LaMnSi2 (Cmcm), -1% isotropic strain within the (100) plane / AM05 / net magnetic moment μ 0.44 μB/atom; vs experiment: LaMnSi2 (Cmcm): net moment 0.45 μB/atom (extrapolated to infinite field, at 4.2 K, by magnetic measurements, on a polycrystal)
Mn2Co4GeSb (R-3m), -2% isotropic strain within the (0001) plane / DFT-PBEsol / net magnetic moment μ 1.31 μB/atom